PBEsol predicts that Ga3Al2AsSb4 [Imm2] (remark: doubtful: the gap is so narrow that the bands may be inverted) has an electron effective mass m* of 0.03 m0. GW (G0W0@PBE) predicts that antifluorite lithium sulfide has a theoretical band gap Eg of 5.11 eV. PET-OMat-S (machine-learned potential) predicts that Sc2TlBi3 [P-6m2] has a lowest zone-center optical phonon frequency (negative if imaginary) of 42.64 cm^-1. r2SCAN+SOC predicts that PtPdSi [P-62m] (-1.5% biaxial strain in the (0001) plane, other dimensions held) has a DOS within ~0.2 eV of EF of 0.170 states/eV per atom, a ΔE vs. the undeformed cell of 10.62 meV per atom and an average in-plane stress (σxx + σyy)/2 (tensile > 0) of -8.232 GPa. PBE gives orthorhombic As3 Mn4 Na4 P1 [Pmm2, No. 25] (remark: doubtful: it includes the strain energy of another functional's geometry) an enthalpy of formation of -0.34 eV/atom. HSE06 predicts that a sheet of WO2 has an E_vac − E_CBM of 4.82 eV. HSEsol predicts that rhombohedral Mg1 O2 Zn1 [R-3m, No. 166] ([0001] axis strained uniaxially by -2%) has a theoretical band gap Eg of 4.12 eV. In the lab, Mg1 O2 Zn1 (alloy, P63mc) shows a band gap of 4.5 eV (film). PBEsol predicts that trigonal Cd1 S3 Se1 Zn3 [P3m1, No. 156] has a theoretical lowest direct bandgap of 1.354 eV. PET-OMat-S (machine-learned potential) predicts that tetragonal As1 La1 Sn1 Zn2 [P4/nmm, No. 129] (remark: without LO-TO splitting) has a maximum zone-center phonon frequency (no LO-TO splitting) of 201 cm^-1. MACE-MPA-0 (machine-learned potential) gives cubic C2 Cd1 Mg1 Sc6 [Fm-3m, No. 225] (+1.5% equibiaxial strain in (001)) a ΔE vs. the undeformed cell of 4.235 meV per atom and an average in-plane stress (σxx + σyy)/2 (tensile > 0) of 2.304 GPa. PBEsol gives CsLaAl2Ge2 [Pmm2] (remark: doubtful: it includes the strain energy of another functional's geometry) an enthalpy of formation of -0.25 eV/atom. LDA predicts that WTe2 [Pnma] (remark: doubtful: it includes the strain energy of another functional's geometry) has a total energy per atom referenced to the 2H (trigonal prismatic) polymorph of -36.08 meV per atom. GFN1-xTB (tight binding) gives rhombohedral carbon [R-3m, No. 166] (initial symmetry R-3m, configuration 1) a volume per atom of 8.7 Å3/atom. When C (Fd-3m) is measured, the volume is 5.67 Å³/atom (323 K, diffraction). rev-vdW-DF2 predicts that monoclinic Mo4 Se7 Te1 [Cm, No. 8] ([001] axis strained uniaxially by +2%) has a theoretical band gap Eg of 0.71 eV. HSE06 predicts that hexagonal N2 S2 Sc2 Zr1 [P-6m2, No. 187] has a theoretical lowest direct bandgap of 1.904 eV. HSE06 gives a two-dimensional (2D) nanosheet of Cl6 Cr1 V1 (uniaxial strain of -1% in the sheet plane, transverse to the shortest primitive vector) (remark: doubtful: the cells may differ in a second way, such as a distortion that only some of them made, so their differences needn't come from the stated change) a theoretical band gap Eg of 2.88 eV. LDA gives hexagonal Cr1 Mo1 S4 [P-6m2, No. 187] (+2.4% equibiaxial strain in (0001)) a lowest zone-center optical phonon frequency (negative if imaginary) of 37.25 cm^-1. revTPSS gives tetragonal Al2 Cu1 Ir1 [P4mm, No. 99] (remark: doubtful: it includes the strain energy of another functional's geometry) an enthalpy of formation of -0.40 eV/atom. PBE gives fcc iridium a DOS within ~0.2 eV of EF of 0.957 states/eV per atom, a mean Fermi speed of 7.625 10⁵ m/s, a Hill-averaged shear modulus GH of 214.7 GPa, a VRH-averaged elastic modulus E of 535.4 GPa, a stiffness matrix element C11 of 569.0 GPa and a stiffness matrix element C12 of 244.4 GPa. Experimentally, Ir (Fm-3m) has a shear modulus of 209 GPa (polycrystal, 298 K), a Young's modulus of 528 GPa (fcc), a C11 of 580 GPa (single crystal, 300 K) and a C12 of 242 GPa (single crystal, 300 K). PBE gives orthorhombic Ge1 Si3 Ti2 [C222, No. 21] ([001] axis strained uniaxially by +2.4%) a longest Ge bond length in the first coordination shell of 2.900 angstrom and an average Poisson strain of -0.173 %. PBE predicts that rhombohedral Fe2 O6 Pb1 Ti1 [R3, No. 146] has a net magnetization of 0.00 μB/atom. HSE06 gives wurtzite aluminum nitride (-1.6% equibiaxial strain in (0001)) a theoretical lowest direct bandgap of 6.101 eV. Experimentally, unstrained AlN (P63mc) has a band gap of 6.0 eV (direct). PBEsol predicts that trigonal antimony(III) oxide [P-3m1, No. 164] has a volume per atom of 13.9 Å3/atom. In experiments on Sb2O3 (Fd-3m), the volume is 17.10 Å³/atom (diffraction). PBEsol predicts that monoclinic Mo3 N4 Ti1 [P2/m, No. 10] has a DOS within ~0.2 eV of EF of 0.418 states/eV per atom. rev-vdW-DF2 predicts that PbSnO2 [Pma2] (-1% biaxial strain in the (001) plane) has a hole effective mass mh* harmonically averaged over directions of 1.220 m0, a ΔE vs. the undeformed cell of 1.498 meV per atom and an average in-plane stress (σxx + σyy)/2 (tensile > 0) of -1.049 GPa. PBEsol predicts that orthorhombic Ge7 Si1 [Pmm2, No. 25] has a volume per atom of 22.6 Å3/atom. AM05 predicts that BaPb2S3 [P-3m1] (remark: doubtful) has an ε∞ (isotropic average) of 9.458. MACE-MPA-0 (machine-learned potential) gives monoclinic Pb1 Sb1 Zn2 [Pm, No. 6] (remark: doubtful) a Hill-averaged shear modulus GH of 5.21 GPa, a VRH-averaged elastic modulus E of 15.10 GPa, a Poisson's ratio from the Hill-averaged bulk and shear moduli of 0.448, a speed of sound (longitudinal, polycrystalline) of 2.575 km/s, a transverse sound velocity vt of the polycrystalline aggregate of 0.793 km/s and a Debye temperature from elastic wave velocities of 94.55 K. MEAM (force field) gives tetragonal titanium aluminide [P4/nmm, No. 129] (under uniaxial strain of -1.5% in the [100] direction, other dimensions fixed) a ΔE vs. the undeformed cell of 2.191 meV per atom and an axial stress under uniaxial loading (tensile positive) of -2.844 GPa. PET-OMat-S (machine-learned potential) gives rhombohedral Ga2 S1 Te1 [R-3m, No. 166] a volume per atom of 22.3 Å3/atom. PBEsol gives CsKHCl [P4mm] a stiffness matrix element C13 of 6.82 GPa, a stiffness matrix element C33 of 20.32 GPa, a stiffness matrix element C44 of 3.30 GPa, a Poisson's ratio from the Hill-averaged bulk and shear moduli of 0.297, a speed of sound (longitudinal, polycrystalline) of 2.844 km/s and a transverse sound velocity vt of the polycrystalline aggregate of 1.529 km/s. PBE predicts that trigonal B1 Bi2 Ga1 [P3m1, No. 156] (+0.8% equibiaxial strain in (0001)) has a volume per atom of 27.3 Å3/atom.